First-principles data

crystal  space group  case  experiment  method  remark  top zone-centre optical mode [cm^-1]
hexagonal Cr3Mn3Pt2  P-6m2  -  -  MACE-MPA-0 (machine-learned potential)  without LO-TO splitting  235
hexagonal SrAu5  P6/mmm  -1.5% axial strain in the [0001] direction  -  PET-OMat-S (machine-learned potential)  without LO-TO splitting  159
tetragonal Cu2CdO4  I4_1/a  -  -  SevenNet-0 (machine-learned potential)  without LO-TO splitting  605
cassiterite (SnO2)  -  -  highest zone-centre phonon = 779.2 cm⁻¹ (rutile, powder, Raman)  PBEsol  without LO-TO splitting  733
monoclinic GeSi3  C2/m  at a pressure of 2 GPa  Si0.75Ge0.25 (diamond-type random alloy, Fd-3m): highest zone-centre phonon = 502 cm⁻¹ (film, 300 K, Raman scattering)  Tersoff (force field)  without LO-TO splitting  545
rhombohedral LaNi2BO6  R32  -  -  MACE-MPA-0 (machine-learned potential)  doubtful: it relaxed to a cell whose proportions differ from the given one's by over 8%; without LO-TO splitting  1058
cubic YAl3N4  Pm-3m  at the lattice parameters of ScAl3N4  -  PBEsol  without LO-TO splitting  868
akimotoite (MgSiO3)  -  under biaxial strain of +3% in the (0001) plane, other dimensions fixed  unstrained MgSiO3 (R-3): highest zone-centre phonon = 802 cm⁻¹ (powder, 293 K, Raman spectroscopy)  MACE-MPA-0 (machine-learned potential)  without LO-TO splitting  712